compound & space group & experiment & method & remark & cell volume per atom [Å³/atom] \\
\hline
AgGaSe2O8 & C2/m & - & DFT (PBEsol) & - & 13.5 \\
monoclinic Li$_{3}$Ni$_{2}$O$_{6}$Sb & C2/m, no. 12 & volume = 9.40 Å³/atom (298 K, diffraction) & DFT (PBEsol) & - & 9.3 \\
monoclinic Ag$_{2}$Au$_{2}$Sn & C2/c, no. 15 & - & PET-MAD-S 1.6 (machine-learned potential) & - & 18.7 \\
orthorhombic Co$_{3}$FePd$_{3}$ & Imm2, no. 44 & - & r2SCAN meta-GGA & doubtful: it relaxed to a cell whose proportions differ from the given one's by over 8% & 13.1 \\